Simulation summary

compound, space group, case, expt., theory, result
TiZrHf2N4, "Pmmm, orthorhombic", -, -, r2SCAN+D3(BJ), formation energy -1.97 eV/atom
K6H4IBr, C2/m, -, -, r2SCAN, density 2.143 g/cm³; mean distance to the nearest neighbour 2.971 Å; lattice constant a 22.54 Å; lattice constant b 4.329 Å; lattice constant c 7.495 Å; β of the conventional cell 109.3 °
wurtzite CdS, P63mc, +1% uniaxial strain along [0001], unstrained CdS (P63mc): volume 25.12 Å³/atom (diffraction), MACE-MPA-0 (machine-learned potential), volume 26.4 Å³/atom
Sr2CN2F2, "P-3m1, trigonal", uniaxial strain ε = +1% along [1-100], -, optPBE-vdW, "energy relative to the unstrained cell 0.279 meV/atom; uniaxial stress, positive in tension 0.658 GPa"